Calculated properties

SnMoSe5 (P1) by r2SCAN+rVV10 -> cell volume per atom 24.8 Å3/atom
Ni$_{2}$Pd$_{3}$(107) surface (I4/mmm) by r2SCAN meta-GGA -> surface energy 1.76 J m-2
S$_{8}$V$_{6}$Y (R-3) by GGA-PBEsol -> E$_{f}$ -1.17 eV per atom
Y2Ni2S5 (Cmcm) by r2SCAN+rVV10 -> calculated density 4.40 g/cm^3, ΔE vs. competing phases 122 meV/atom, cohesive energy 5.22 eV per atom
Al$_{2}$MnSi (P6$_{3}$/mmc) by r2SCAN meta-GGA -> bulk modulus K 132 GPa
Fe$_{3}$LuScV(02-21) surface (R3m) by r2SCAN meta-GGA -> surface energy 1.94 J m-2
Cu$_{2}$RuS$_{3}$ (Pca2$_{1}$) by r2SCAN+rVV10 -> calculated density 6.18 g/cm^3, ΔE vs. competing phases 65 meV/atom, cohesive energy 4.45 eV per atom
Mg$_{3}$O$_{4}$V (Cmmm) by HSE06 hybrid DFT -> E$_{f}$ -2.72 eV per atom
AgK$_{2}$Sb (Cmcm) by r2SCAN meta-GGA -> E$_{f}$ -0.51 eV per atom
Gd2S3-type O$_{3}$Y$_{2}$ (Pnma) by DD-r2SCANH with spin-orbit coupling -> DD-r²SCANH direct–fundamental gap difference E$_{g}$,dir − E$_{g}$ 0.00 eV
CuNi$_{3}$Pd$_{2}$ (P4/mmm) by r2SCAN meta-GGA -> calculated density 10.22 g/cm^3, ΔE vs. competing phases 53 meV/atom, cohesive energy 4.34 eV per atom, N(E$_{F}$) 0.95 per eV per atom
AlGaPt(0001) surface (R-3m) by r2SCAN meta-GGA -> surface energy 1.14 J m-2
AsFe$_{24}$S$_{23}$(001) surface (P4mm) by r2SCAN meta-GGA -> surface energy 0.05 J m-2
B$_{16}$Co$_{7}$Sc$_{11}$Ti (P6/mmm) by r2SCAN meta-GGA (remark: the magnetic order is undecided) -> site magnetic moment (max.) 1.66 μ_B, saturation magnetic polarisation J$_{s}$ 0.29 T, magnitude of the spin polarisation P at the Fermi energy 6 %, energy of the lowest non-ferromagnetic order relative to the ferromagnetic state 1 meV per magnetic atom
MnCoRhSi (F-43m), (211) surface by r2SCAN meta-GGA -> surface energy 2.34 J m-2
SrMg4O5 (I4) by r2SCAN+rVV10 -> cell volume per atom 11.4 Å3/atom
AlMnSi (I4mm) by r2SCAN meta-GGA (remark: the magnetic order is undecided) -> site magnetic moment (max.) 1.14 μ_B, saturation magnetic polarisation J$_{s}$ 0.00 T, magnitude of the spin polarisation P at the Fermi energy 0.00 %, energy of the lowest non-ferromagnetic order relative to the ferromagnetic state -3 meV per magnetic atom
GeRuTi$_{4}$ (P1) by r2SCAN meta-GGA -> site magnetic moment (max.) 0.93 μ_B, saturation magnetic polarisation J$_{s}$ 0.00 T, magnitude of the spin polarisation P at the Fermi energy 0.00 %
Co$_{6}$CuP$_{4}$ (P-6m2) by PBEsol+DMFT at 600 K with a fixed double counting -> smaller of the magnetic-ion shares of the valence and conduction band edge states in DMFT, taken as 0 when no gap exists or a wide band sets it 0.00 %
MnZn3 (P63/mmc) by r2SCAN meta-GGA -> cell volume per atom 14.0 Å3/atom [expt.: MnZn3 (Pm-3m): volume 14.38 Å³/atom (diffraction)]
Zr3TiN5 (Cm) by r2SCAN meta-GGA -> net magnetization 0.00 μB per atom
BaCoN (Pnma) by r2SCAN+DMFT at 600 K, paramagnetic -> max. local √⟨m_z²⟩ (DMFT) 1.66 μ_B, largest PM-state long-lived site magnetic moment along one axis calculated with DMFT 1.00 μ_B, paramagnetic DMFT band gap 0.0 eV
Ti3Mn3Sn2 (Pn-3m), (110) surface by r2SCAN meta-GGA -> surface energy 1.37 J m-2
N$_{3}$Nb$_{2}$V (P-3m1), double counting: following, bands: r2scan, kelvin: 600 by r2SCAN+DMFT at 600 K, paramagnetic -> paramagnetic DMFT band gap 0.0 eV, largest PM-state long-lived site magnetic moment along one axis calculated with DMFT 0.77 μ_B, max. local √⟨m_z²⟩ (DMFT) 1.91 μ_B